DFT results

DFT-PBEsol predicts that trigonal Ag2CeN2 in P-3m1 (+2.4% biaxial strain in the (0001) plane, other dimensions held) has a density of states within about 0.2 eV of the Fermi energy of 0.157 states/eV per atom, an energy relative to the unstrained structure of 16.09 meV/atom and a mean in-plane normal stress in the tension-positive convention of 7.341 GPa. evGW0@r2SCAN gives monoclinic Cs2SrSnGeTe4 in Cm a calculated Eg of 1.57 eV. DFT (LDA) gives cubic Pd2CuSn in Fm-3m (on the lattice of Ni2CuSn) (remark: without LO-TO splitting) a highest phonon wavenumber at q = 0 (without LO–TO splitting) of 270 1/cm. DFT-PBEsol predicts that Cu6SiGe in Pmm2 (-1% uniaxial strain along [100]) has a density of states within about 0.2 eV of the Fermi energy of 0.272 states/eV per atom, an energy relative to the unstrained structure of 0.677 meV/atom and a uniaxial normal stress (compression negative) of -1.705 GPa. PBE0-1/3 predicts that trigonal W2Mo2S5Te3 in P3m1 (-2.4% uniaxial strain along [11-20]) has a calculated minimum direct band gap of 2.319 eV. DFT (LDA) predicts that orthorhombic Ru3Co in Imm2 has a calculated Eg of 0.00 eV. GAM gives MnAgIn2Te4 in I-42m a density of states within about 0.2 eV of the Fermi energy of 0.417 states/eV per atom, a spin polarization P close to the Fermi level of -34.75 % and a maximum atom-resolved spin moment of 4.371 μ_B. DFT-PBEsol predicts that monoclinic CrRh2Te4 in C2/m has a V/N of 21.7 A^3/atom. PET-MAD-S 1.6+D3(BJ) (machine-learned potential) gives triclinic CF5NS2 in P-1 a V/N of 14.6 A^3/atom. Measurements on CF5NS2 (P-1) find a volume of 15.72 Å³/atom (diffraction). OFR2 gives rhombohedral Ag3InSnBi in R3 (remark: doubtful) a density of states within about 0.2 eV of the Fermi energy of 0.305 states/eV per atom. r2SCAN+D3(BJ) gives orthorhombic ordered Mo0.25W0.75S2 in Imm2 a directionally averaged hole effective mass (harmonic mean) of 0.670 m0. DFT (LDA) gives cubic Mn3Ge in Pm-3m (+1.5% uniaxial strain along [001]) a density of states within about 0.2 eV of the Fermi energy of 1.185 states/eV per atom, a mean Fermi velocity ⟨vF⟩ of 1.851 10⁵ m/s, a spin polarization P close to the Fermi level of 65.84 % and a maximum atom-resolved spin moment of 1.558 μ_B. Experimentally, Mn3Ge (P63/mmc) has an ordered moment of 2.2 μB (for Mn, give or take 0.1, at 10 K, by polarised neutron diffraction, on a single crystal).